Compound	Symmetry	Functional	Remark	Result	measured
DyNiPtO4	P-1	r2SCAN+U	4f moments left out; the magnetic order is undecided	highest magnetic moment on any atom 1.24 μB; μ0M 0.08 T; Fermi-level spin polarization magnitude 41 %; E(lowest non-FM order) − E(FM) 1 meV per magnetic atom	-
Ba2Ni2O5	R-3m	HSE06 hybrid DFT	-	highest magnetic moment on any atom 1.84 μB; μ0M 0.00 T; E(lowest non-FM order) − E(FM) -294 meV per magnetic atom	-
Sr2MnOS3	P21	r2SCAN meta-GGA	-	highest magnetic moment on any atom 4.07 μB; μ0M 0.00 T; E(lowest non-FM order) − E(FM) -64.8 meV per magnetic atom	-
RbTiCdAs2	Cmme	r2SCAN meta-GGA	-	highest magnetic moment on any atom 0.82 μB; μ0M 0.00 T; E(lowest non-FM order) − E(FM) -4 meV per magnetic atom	-
Fe4NiPt2	I4/mmm	r2SCAN meta-GGA	-	highest magnetic moment on any atom 3.16 μB; μ0M 1.75 T; Fermi-level spin polarization magnitude 57 %; E(lowest non-FM order) − E(FM) 13 meV per magnetic atom	-
orthorhombic CoNiB	No. 62	r2SCAN meta-GGA	-	highest magnetic moment on any atom 1.44 μB; μ0M 0.72 T; Fermi-level spin polarization magnitude 67 %; E(lowest non-FM order) − E(FM) 80 meV per magnetic atom	-
Sr3CoNbN4	Pnna	r2SCAN meta-GGA	the magnetic order is undecided	highest magnetic moment on any atom 1.70 μB; μ0M 0.00 T; E(lowest non-FM order) − E(FM) 0.0 meV per magnetic atom	-
CoAl2Si	I4/mmm	r2SCAN meta-GGA	the magnetic order is undecided	highest magnetic moment on any atom 0.65 μB; μ0M 0.00 T; Fermi-level spin polarization magnitude 0.00 %; E(lowest non-FM order) − E(FM) -2 meV per magnetic atom	-
rhombohedral ScMgNi5	No. 146	r2SCAN meta-GGA	-	highest magnetic moment on any atom 0.79 μB; μ0M 0.18 T; Fermi-level spin polarization magnitude 46 %	-
monoclinic NiPd6InTe	No. 12	r2SCAN meta-GGA	the magnetic order is undecided	highest magnetic moment on any atom 1.15 μB; μ0M 0.00 T; Fermi-level spin polarization magnitude 0.00 %; E(lowest non-FM order) − E(FM) -1 meV per magnetic atom	-
Cu5Co13O24	C2	r2SCAN+U	-	highest magnetic moment on any atom 2.46 μB; μ0M 0.00 T; E(lowest non-FM order) − E(FM) -9 meV per magnetic atom	-
orthorhombic Nd2PdPb	No. 31	r2SCAN meta-GGA	4f moments left out; the magnetic order is undecided	highest magnetic moment on any atom 0.08 μB; μ0M 0.04 T; Fermi-level spin polarization magnitude 30 %	-
orthorhombic TiMoPt2	No. 59	r2SCAN meta-GGA	-	highest magnetic moment on any atom 0.72 μB; μ0M 0.00 T; Fermi-level spin polarization magnitude 0.00 %; E(lowest non-FM order) − E(FM) -27 meV per magnetic atom	-
monoclinic Co3AsP	No. 11	r2SCAN+rVV10	-	highest magnetic moment on any atom 1.16 μB; μ0M 0.00 T; Fermi-level spin polarization magnitude 0.00 %; E(lowest non-FM order) − E(FM) -8 meV per magnetic atom	-
orthorhombic Th2TcFe	No. 38	r2SCAN meta-GGA	-	highest magnetic moment on any atom 2.48 μB; μ0M 0.00 T; Fermi-level spin polarization magnitude 0.00 %; E(lowest non-FM order) − E(FM) -31 meV per magnetic atom	-
Cr2Mo4O9	P-3	r2SCAN+U	-	highest magnetic moment on any atom 2.43 μB; μ0M 0.00 T; E(lowest non-FM order) − E(FM) -194 meV per magnetic atom	-
triclinic Be4Ni3Al5O16	No. 2	HSE06 hybrid DFT	the magnetic order is undecided	highest magnetic moment on any atom 0.85 μB; μ0M 0.15 T; E(lowest non-FM order) − E(FM) 0.0 meV per magnetic atom	-
Mn2MoO6	P42/mnm	r2SCAN+U	-	highest magnetic moment on any atom 3.34 μB; μ0M 0.00 T; E(lowest non-FM order) − E(FM) -9 meV per magnetic atom	-
monoclinic SrCuRuO5	No. 15	r2SCAN meta-GGA	-	highest magnetic moment on any atom 1.50 μB; μ0M 0.00 T; E(lowest non-FM order) − E(FM) -78 meV per magnetic atom	-
orthorhombic MnGeSbO6	No. 31	r2SCAN+U	the magnetic order is undecided	highest magnetic moment on any atom 3.38 μB; μ0M 0.47 T; Fermi-level spin polarization magnitude 65 %; E(lowest non-FM order) − E(FM) 0.0 meV per magnetic atom	-
Fe8NH	P4/mmm	r2SCAN meta-GGA	-	highest magnetic moment on any atom 2.60 μB; μ0M 2.39 T; Fermi-level spin polarization magnitude 8 %; E(lowest non-FM order) − E(FM) 115 meV per magnetic atom	-
orthorhombic ZrMnSi	No. 62	DFT (PBEsol)	-	highest magnetic moment on any atom 1.80 μB; μ0M 0.00 T; Fermi-level spin polarization magnitude 0.00 %; E(lowest non-FM order) − E(FM) -11 meV per magnetic atom	-
BaSr6Ta4V2O21	C2	r2SCAN meta-GGA	-	highest magnetic moment on any atom 0.72 μB; μ0M 0.00 T; E(lowest non-FM order) − E(FM) -6 meV per magnetic atom	-
monoclinic MnWO4(SeO3)	No. 14	HSE06+D3	the magnetic order is undecided	highest magnetic moment on any atom 2.53 μB; μ0M 0.30 T	-
triclinic Ni2Pd13	No. 2	r2SCAN meta-GGA	-	highest magnetic moment on any atom 1.26 μB; μ0M 0.36 T; Fermi-level spin polarization magnitude 72 %; E(lowest non-FM order) − E(FM) 68 meV per magnetic atom	-
tetragonal CaFe3	No. 99	r2SCAN meta-GGA	-	highest magnetic moment on any atom 2.96 μB; μ0M 1.36 T; Fermi-level spin polarization magnitude 73 %; E(lowest non-FM order) − E(FM) 38 meV per magnetic atom	-
monoclinic ScHfMn3Co	No. 8	r2SCAN meta-GGA	-	highest magnetic moment on any atom 3.02 μB; μ0M 0.32 T; Fermi-level spin polarization magnitude 7 %	-
trigonal Bi2Fe2O5	No. 147	r2SCAN+U+rVV10	-	highest magnetic moment on any atom 3.90 μB; μ0M 0.00 T; Fermi-level spin polarization magnitude 0.00 %; E(lowest non-FM order) − E(FM) -142 meV per magnetic atom	-
Cu5RuO4	P2/m	r2SCAN meta-GGA	-	highest magnetic moment on any atom 0.53 μB; μ0M 0.00 T; Fermi-level spin polarization magnitude 28 %	-
monoclinic CoGa6O	No. 14	r2SCAN meta-GGA	the magnetic order is undecided	highest magnetic moment on any atom 0.49 μB; μ0M 0.00 T; Fermi-level spin polarization magnitude 0.00 %; E(lowest non-FM order) − E(FM) -2 meV per magnetic atom	-
orthorhombic RbFeO2 (rubidium ferrite)	No. 33	r2SCAN+U	-	highest magnetic moment on any atom 3.67 μB; μ0M 0.00 T; E(lowest non-FM order) − E(FM) -333 meV per magnetic atom	RbFeO2 (Pbca): ordered moment 3.925 μB (for Fe, neutron powder diffraction)
monoclinic In2MoO5	No. 15	r2SCAN+U	the magnetic order is undecided	highest magnetic moment on any atom 1.17 μB; μ0M 0.24 T; E(lowest non-FM order) − E(FM) 0.0 meV per magnetic atom	-